DFT results

r2SCAN+rVV10 predicts that Ir<sub>3</sub>BSb (space group No. 11) has a formation energy of 0.1 eV/atom.
r2SCAN+rVV10 gives Rh2OS2 (space group P3221) a density of 6.92 g/cm³, an energy above competing phases of 9 meV/atom and a cohesive energy of 4.88 eV/atom.
LAK gives silver ruthenium fluoride (AgRuF<sub>4</sub>) (space group No. 14) a formation energy of -2.0 eV/atom.
DFT-r2SCAN predicts that calcium silver oxide (CaAg<sub>4</sub>O<sub>3</sub>) (space group No. 46) has a density of 7.04 g/cm³, an energy above competing phases of 15 meV/atom and a cohesive energy of 3.68 eV/atom.
DFT-r2SCAN predicts that intermetallic Mn<sub>13</sub>Pd<sub>7</sub>Cu (space group No. 44) has a density of 8.24 g/cm³, an energy above competing phases of 46 meV/atom, a cohesive energy of 3.89 eV/atom and a states at Fermi level of 0.57 per eV per atom.
DFT-r2SCAN predicts that thallium molybdenum oxide (Tl<sub>2</sub>MoO<sub>6</sub>) (space group No. 14) has a density of 8.24 g/cm³, an energy above competing phases of 18 meV/atom and a cohesive energy of 4.33 eV/atom.
r2SCAN+U gives yttrium nickel oxide (Y<sub>2</sub>NiO<sub>5</sub>) (space group No. 12) a formation energy of -2.8 eV/atom.
DFT-r2SCAN gives Zr2Cr3Si5 (space group C2/c) a volume of 15 Å³/atom.
r2SCAN+rVV10 predicts that calcium vanadium oxide (CaV<sub>2</sub>O<sub>6</sub>) (space group No. 12) has a shear modulus of 27 GPa and a Young's modulus of 64 GPa.
r2SCAN+rVV10 predicts that the (100) surface of Li3NbTe4 (space group P-43m) has an ionization potential of 4.6 eV.
DFT-r2SCAN gives calcium yttrium iron arsenide (Ca<sub>2</sub>YFe<sub>6</sub>As<sub>6</sub>) (space group No. 139) a largest atomic moment of 2.79 μB, a magnetisation of 0.00 T, a size of the spin polarisation at Fermi level of 0.00 % and a lead of parallel spins over the best other order of -79 meV per magnetic atom.
DFT-r2SCAN gives the (110) facet of barium zirconium oxide (BaZrO<sub>3</sub>) (space group No. 140) a surface energy of 1.2 J/m2.
DFT-r2SCAN predicts that barium silver manganese oxide (BaAg<sub>2</sub>MnO<sub>6</sub>) (space group No. 4) has a volume of 15 Å³/atom.
DFT-r2SCAN predicts that intermetallic Ba<sub>2</sub>SrSn<sub>6</sub> (space group No. 162) has a formation energy of -0.7 eV/atom.
r2SCAN+rVV10 gives intermetallic LaRhAuZn (space group No. 51) a volume of 20 Å³/atom.
r2SCAN+rVV10 predicts that WOI<sub>2</sub> (space group No. 6) has a volume of 32 Å³/atom.
r2SCANh gives InSc<sub>2</sub>Ba<sub>3</sub>LiSb<sub>2</sub>O<sub>5</sub> (space group No. 119) a formation energy of -2.5 eV/atom.
DFT-r2SCAN gives gadolinium niobium oxide (Gd<sub>2</sub>NbO<sub>5</sub>) (space group No. 8) a formation energy of -3.4 eV/atom.
r2SCAN+rVV10 gives CuLa<sub>2</sub>P<sub>2</sub>O (space group No. 12) a volume of 20 Å³/atom.
DFT-r2SCAN predicts that Ba2V3CrAs4 (space group P42/mcm) has a shear modulus of 34 GPa and a Young's modulus of 85 GPa.
r2SCAN+rVV10 predicts that La3As4 (space group P21/m) has a magnetic moment of 0.0 μB/atom.
r2SCAN+rVV10 gives 1T'-WS<sub>2</sub> (space group No. 11) a volume of 19 Å³/atom. In experiments on WS2 (R3m), the volume is 17.74 Å³/atom (diffraction).
DFT-r2SCAN gives Cu2MnAl Heusler alloy (space group Fm-3m) a bulk modulus of 131 GPa. Experiment gives it a bulk modulus of 109.9 GPa (300 K, from the elastic constants measured by Michelutti et al.).
DFT-r2SCAN predicts that TeO<sub>3</sub> (space group No. 15) has a formation energy of -0.7 eV/atom. In the lab, TeO3 (R-3c) shows a formation enthalpy of -352 kJ/mol.